Simulation summary

ordered W0.75Mo0.25ZrSi2 in Pm was studied in MACE-MPA-0 (machine-learned potential) (remark: without LO-TO splitting), where its ω_max(Γ) equals 440 cm-1.
Pb2RuO4 in I4/mmm was studied in SevenNet-l3i5 (machine-learned potential), where its ΔE_f equals -0.9 eV atom⁻¹.
ordered W0.5Mo0.5O3 in Cmm2 (uniaxial strain ε = +1.5% along [001]) was studied in PBEsol (remark: doubtful), where its directional harmonic mean hole mass ⟨1/m_h*⟩⁻¹ equals 1.654 m_0.
Within HSE06@PBE, ordered Na0.5Li0.5AlO2 in Pc is found to have a calculated minimum vertical band gap of 6.051 eV.
As measured, FeVO4 (P-1) has an ordered moment of 4.51 μB (for Fe, the largest of three sites, along the ellipse's major axis, at 2 K, by neutron diffraction). Within LAK, FeVO4 (iron orthovanadate) in Cmmm is found to have a DOS within ~0.2 eV of E_F of 0.360 states/eV per atom, a spin polarisation in the vicinity of the Fermi level of -21.27 % and a maximum site-projected spin moment of 1.571 μ_B.
As measured, Ti (P63/mmc) has a Poisson's ratio of 0.34 (>99% purity), a transverse speed of sound of 3.125 km/s (polycrystal, 295 K) and a Debye temperature of 420 K (compiled low-temperature limit). As measured, Ti (phase not stated) has a longitudinal speed of sound of 6070 m/s (polycrystal, 293 K, isotropic, unbounded solid). Within BLYP, fcc titanium is found to have an elastic stiffness constant C44 of 53.62 GPa, a VRH Poisson's ratio of 0.363, a polycrystalline longitudinal sound velocity of 5.821 km/s, a polycrystalline transverse sound velocity of 2.698 km/s and an elastic-constant Debye temperature T_D of 346.5 K.
Within LDA, ordered MoReS3.5Se0.5 in P3m1 (biaxial ε_∥ = +1.5%, (0001) plane) is found to have a DOS within ~0.4 eV of E_F of 0.424 states/eV per atom.
In the lab, BP (F-43m) shows a band gap of 2.0 eV (adamantine, 300 K). Within GW (G0W0@PBE), zinc blende boron monophosphide in F-43m is found to have a calculated energy band gap of 2.0 eV.
A two-dimensional crystal of WSeTe (+2.25% uniaxial strain along the shortest lattice vector) was studied in rev-vdW-DF2 (remark: doubtful), where its ionisation energy equals 5.4 eV.
A sheet of TiSe2 was studied in LDA, where its DOS within ~0.2 eV of E_F equals 0.321 states/eV per atom.
NbSn2S6 in P-3m1 was studied in rVV10 (remark: without LO-TO splitting), where its ω_max(Γ) equals 349 cm-1.
As measured, GaAl2N3 (alloy, P63mc) has a band gap of 4.87 eV (film, optical transmittance and reflectance). Within HSE06, GaAl2N3 in P-3m1 is found to have a calculated minimum vertical band gap of 3.675 eV.
GeBi3SbTe7 in P3m1 (biaxial ε_∥ = +2.4%, (0001) plane) was studied in GLLB-SC, where its conduction-band effective mass equals 0.14 m_0.
Within PBE, ordered Mg0.5Hg0.5Se in R3m (biaxial ε_∥ = +0.8%, (0001) plane) is found to have an elastic strain energy of 0.930 meV per atom and an average in-plane stress (tensile positive) of 0.652 GPa.
Within EAM (force field), TaW in Cmme (+0.5% biaxial strain in the (100) plane) is found to have a mean atomic volume of 17 Å³ per atom.
ZrWN2 in P-3m1 was studied in PBE, where its DOS within ~0.2 eV of E_F equals 0.281 states/eV per atom and its mean magnitude of the group velocity on the Fermi surface equals 3.938 10⁵ m/s.